First-principles data

Q: What does DFT (r2SCAN) give for W5FeB18 (P3m1)?
A: The total magnetic moment per atom is 0.08 Bohr magnetons per atom.

Task: estimate the an estimate of Ce³⁺'s light (r²SCAN+U ΔSCF and a learned potential's force constants) result for tetragonal BaO2 (I4/mmm).
Answer: estimated ΔE_Stokes(Ce³⁺) 0.26 eV and predicted full width at half maximum of each of the two Ce³⁺ emission sub-bands at 300 K 211 meV

Q: What does r²SCAN+rVV10 give for stannite Cu2ZnGeS4 (I-42m)?
A: The heat of formation is -0.57 eV atom⁻¹.

Task: estimate the the study of a defect in HSE06 (with r²SCAN's lattice and size correction) result for a P_{S} center in Al2CS (I-42d).
Answer: HSE06 donor ionization energy 2.30 eV, defect acceptor ionization energy E_A − E_V calculated with HSE06 0.71 eV and deepest defect level from the nearest band edge (HSE06) 0.71 eV

Task: estimate the DFT (r2SCAN) result for the (0001) face of magnesium indium telluride (Mg2In2Te5) (P-3m1).
Answer: surface energy γ 0.03 J/m2

Q: What does DFT (r2SCAN) give for iron cobalt silicide (Fe8Co2Si) (C2/m)?
A: The maximum on-site magnetic moment is 2.83 μ_B, the μ_0M is 2.25 T, the absolute value of the spin polarization at E_F is 31 % and the magnetic energy difference ΔE = E_other − E_FM (lowest-energy other order) is 57 meV per magnetic atom.

Q: What does hybrid DFT (HSE06) give for cadmium zinc sulfide (CdZnS2) (P-4m2)?
A: The calculated bandgap is 2.54 eV.

Task: estimate the r²SCAN, Reuss's bound at 300 K result for TiNiAs2 (Pnma).
Answer: r2SCAN Reuss-averaged bulk modulus at 300 K 122.7 GPa

Q: What does hybrid DFT (HSE06) give for Mg2SeS (R3m)?
A: The calculated E_g (direct) is 3.77 eV and the calculated band gap including spin-orbit coupling is 3.63 eV.

Q: What does DFT (r2SCAN) give for intermetallic TiNiCu (I4mm)?
A: The total magnetic moment per atom is 0.00 Bohr magnetons per atom.

Q: What does DFT (r2SCAN) give for nickel gold silicide (Ni3AuSi6) (R-3m)?
A: The K_0 is 165 GPa.

Q: What does r²SCAN+rVV10 give for the (102) face of CdTl2Br2Cl2 (Ama2)?
A: The surface energy γ is 0.30 J/m2.

Task: estimate the r²SCAN+rVV10 result for indium tungsten selenide (In7WSe20) (P1).
Answer: K_0 18 GPa

Task: estimate the r²SCAN+rVV10 result for an Ar_{i} center in Mg4Te3S (Pmm2) (remark: with the framework broken).
Answer: interstitial argon binding energy -1.82 eV

Q: What does a Pourbaix diagram (r²SCAN, with tabulated energies of ions and oxides) give for cubic tantalum monocarbide (pH: 7)?
A: The energy above the Pourbaix hull at pH = 7 and E = 0 V is 1.45 eV atom⁻¹, the dissolved plus gaseous atom fraction on an O- and H-free basis (pH = 7, E = 0 V) is 50 % and the Pilling–Bedworth ratio for the O-containing solids formed at pH 7 and 0 V is 1.9.

Q: What does DFT (r2SCAN) give for CdZn4O5 (I-4m2)?
A: The K_0 is 140 GPa.